Calculated properties

Calculations on TaC (P63/mmc) with vdW-DF-cx yield a volume per atom of 11.1 A^3/atom. Experimentally, TaC (Fm-3m) has a volume of 11.04 Å³/atom (diffraction).
With r2SCAN with the gap of HSE06, with independent particles, we obtain for Al2GaSI5 (P-1) (gap: HSE06, wavelength: 193, period: 100, width: 30, height: 150) a n_film(193 nm) of 2.09 and an imaginary part of the film's refractive index at 193 nm of 1.04.
Calculations on CoFeMnNb (F-43m) with DFT-r2SCAN yield a volume per atom of 13.0 A^3/atom.
Calculations on V2TiO7 (R-3) with r2SCAN+U+rVV10 yield a net spin moment of 0.00 μB/atom.
With DFT-r2SCAN, we obtain for Al2PtFe (P4/mmm) a largest local moment of 2.25 Bohr magnetons, a μ_0M_s of 0.44 T, an abs(P(EF)) of 31 % and a min(E_non-FM) − EFM of 58 meV per magnetic atom.
With the Bethe-Salpeter equation for an X-ray absorption spectrum (on r2SCAN's bands), we obtain for SiCO4 (I-4) a X-ray absorption cross section at the first maximum of the carbon K edge from the Bethe–Salpeter equation of 26.5 Mb.
Calculations on NiCs3O3 (P21/c) (temperature: 300) with Boltzmann equation in r2SCAN+U yield a mean phonon Γ/ω at 300 K (r2SCAN+U BTE) of 6.40 % and a κC/(κP + κC) at T = 300 K (r2SCAN+U phonon BTE) of 43.00 %.
With r2SCAN+rVV10, we obtain for CaSO4 (I-42m) a theoretical energy gap of 6.64 eV.